DFT results

Compound & Space group & Case & experiment & Method & Remark & Result \\
\hline
Zr$_{2}$NbSe$_{6}$ & C2/m & free-standing 2D crystal, 1 monolayer & - & r2SCAN+D3(BJ) & - & average nearest-neighbor distance 2.644 Å; vertical distance between the top and bottom atoms 3.224 Å; a 3.682 Å; lattice parameter b 19.19 Å \\
ordered Cd$_{0.5}$Hg$_{0.5}$Te & P3m1 & (11$\bar{2}$0)-oriented surface, slab thickness = 11.5 Å & - & hybrid DFT (HSE06) & - & computed lowest direct bandgap 1.596 eV \\
V$_{2}$GeO$_{6}$ & C2/m & (100)-oriented surface, slab thickness = 13.8 Å & - & DFT-PBEsol & - & magnetization M 0.22 μB/atom \\
Hf4CuP & P4/mcc & - & - & hybrid DFT (HSE06) & doubtful: it includes the strain energy of another functional's geometry & ΔH$_{f}$ -0.54 eV atom⁻¹ \\
ordered In$_{0.25}$Ga$_{0.75}$As$_{0.75}$Sb$_{0.25}$ & P3m1 & - & - & DFT (r2SCAN) & - & a 4.161 Å; lattice parameter c 13.74 Å \\
La$_{6}$IrSn$_{2}$ & P$\bar{6}$2m & (10$\bar{1}$0)-oriented surface, slab thickness = 7.3 Å & - & hybrid DFT (HSE06) & - & computed bandgap energy 0.00 eV \\
Ca2NiZn7 & C222 & Ag substituting for Zn (site 2 of 5), 1 in 21 & - & r2SCAN+rVV10 & doubtful & DOS near E$_{F}$ (about ±0.4 eV) 0.436 states/eV per atom \\
Cu3GaAl2Se6 & C2 & - & - & PBE0 & - & computed largest gap near E$_{F}$ 2.600 eV; computed HOMO-LUMO gap 2.600 eV \\
Nb$_{6}$WIr & Amm2 & - & - & hybrid DFT (HSE06) & - & bulk modulus B 228 GPa \\
Ba$_{3}$Fe$_{2}$O$_{5}$Te & P4/mmm & - & - & DFT (r2SCAN) & not the ground state & DOS near E$_{F}$ (about ±0.4 eV) 0.318 states/eV per atom; DOS spin polarization near E$_{F}$ -55.63 %; largest atomic spin magnetic moment 3.853 Bohr magnetons \\
Ce5Fe2B6 & R-3m & neutral Ce vacancy (17-fold site), 52-atom cell, from the pure elements & - & DFT (r2SCAN) & doubtful: this method may have relaxed the cell to another structure than the given one & E$_{form}$ 1.64 eV \\
RuRhZnSn & F-43m & neutral Sn-on-Rh antisite, 32-atom cell & - & DFT (r2SCAN) & - & DOS near E$_{F}$ (about ±0.4 eV) 0.289 states/eV per atom \\
AuSn$_{5}$P$_{4}$ & I4/mmm & (100)-oriented surface, slab thickness = 3.9 Å & - & DFT (LDA) & doubtful & DOS near E$_{F}$ (about ±0.2 eV) 0.435 states/eV per atom \\
MnPdTe$_{4}$ & C2/m & - & - & DFT-PBEsol & - & speed of sound (longitudinal, polycrystalline) 3.286 km s⁻¹; shear sound speed (polycrystalline) 1.766 km s⁻¹; Θ$_{D}$ (elastic) 203.5 K \\
2H-ScCuO$_{2}$ & P6$_{3}$/mmc & Au$_{Sc}$, 1 of 8 replaced & undoped ScCuO2 (phase not stated): optical gap = 3.3 eV & hybrid DFT (HSE06) & - & computed largest gap near E$_{F}$ 1.548 eV; computed HOMO-LUMO gap 1.311 eV; net μ$_{spin}$ per cell 2 Bohr magnetons; largest atomic spin magnetic moment 0.884 Bohr magnetons \\
Mg2MnI3Br3 & P1 & - & - & r2SCAN+rVV10 & - & mean separation ⟨d⟩ between bromine and its 3 closest neighbors 2.701 Å \\
U$_{2}$PdS$_{4}$ & Fdd2 & Cu$_{Pd}$, 1 of 4 replaced & - & DFT-PBEsol & - & computed HOMO-LUMO gap 0.000 eV \\
ZrMnP & Pnma & - & a = 6.417, b = 3.652, c = 7.506 Å (orthorhombic TiNiSi-type, single crystal, 293 K, Pnma setting, single-crystal X-ray diffraction, on the paper's own axes) & DFT-PBEsol & - & a 6.368 Å; lattice parameter b 3.601 Å; lattice parameter c 7.398 Å; volumetric mass density 6.937 g/cc; average nearest-neighbor distance 2.443 Å; shortest interatomic distance 2.341 Å \\
CaMg2S3 & P-3m1 & (10-10) surface, 9.8 Å film & - & DFT (r2SCAN) & - & surface energy 1.38 J/m2 \\
BaZn$_{2}$Sb$_{2}$ & - & (100) thin film, slab thickness of about 13 Å, indexed in the ordered cell, Zn atoms nearest the surface replaced with Cd & - & hybrid DFT (HSE06) & - & DOS near E$_{F}$ (about ±0.2 eV) 0.348 states/eV per atom \\
Sc3TeSe & P21/m & - & - & hybrid DFT (HSE06) & - & computed bandgap energy 0.00 eV \\
AuSr$_{2}$N & R3m & - & - & PET-OMat-S (machine-learned potential) & - & frequency of the lowest Γ-point optical mode (negative values denote imaginary frequencies) 59.69 cm⁻¹ \\
ScTaO4 & Pmn21 & F substituting for O (site 2 of 4), 1 in 16 & - & DFT (r2SCAN) & - & a 3.931 Å; lattice parameter b 6.363 Å; lattice parameter c 9.406 Å; average bond length at the dopant site (2 nearest neighbors) 2.042 Å; change in cell volume per atom 0.700 % \\
K2BaMo2O8 & R-3m & neutral Ba-on-K antisite, 26-atom cell & - & PBEsol+DMFT & - & largest long-lived d-shell local moment in the paramagnetic state 0.768 Bohr magnetons; largest instantaneous d-shell moment m$_{inst}$ 1.647 Bohr magnetons \\
Sc$_{2}$HfRu$_{3}$ & P4/mmm & neutral H$_{i}$, vs. pure elements, 24 atoms/cell & - & DFT-PBEsol & - & E$_{form}$ -0.83 eV \\
La$_{3}$Pt$_{2}$In$_{3}$ & P$\bar{6}$2m & (10$\bar{1}$0)-oriented surface, slab thickness = 6.7 Å & - & DFT (r2SCAN) & - & surface energy 1.13 J/m2 \\
ZrTaCoSi$_{2}$ & I$\bar{4}$m2 & - & - & DFT-PBEsol & - & DOS near E$_{F}$ (about ±0.2 eV) 0.709 states/eV per atom; DOS spin polarization near E$_{F}$ -0.17 %; isotropic shear modulus μ (Hill approximation) 53.74 GPa; polycrystalline Young's modulus (Hill) 146.1 GPa; second-order elastic constant C$_{11}$ 224.8 GPa; second-order elastic constant C$_{12}$ 152.8 GPa \\
FrKI$_{2}$ & R$\bar{3}$m & - & - & DFT (r2SCAN) & - & ΔH$_{f}$ -1.82 eV atom⁻¹ \\
Ti$_{6}$Sn$_{2}$O & Fm$\bar{3}$m & neutral V$_{Sn}$, vs. pure elements, 36 atoms/cell & - & SevenNet-l3i5 (machine-learned potential) & - & E$_{form}$ 2.98 eV \\
Cs$_{4}$RuO$_{4}$ & I4/m & (001)-oriented surface, slab thickness = 8.8 Å & - & HSEsol & not the ground state & ionization energy 3.02 eV \\
Sr2CuAsO & P21/m & - & - & MACE-MPA-0 (machine-learned potential) & - & ΔH$_{f}$ -1.51 eV atom⁻¹ \\
La$_{2}$AuCu & Pmn2$_{1}$ & - & - & SevenNet-l3i5 (machine-learned potential) & - & ΔH$_{f}$ -0.52 eV atom⁻¹ \\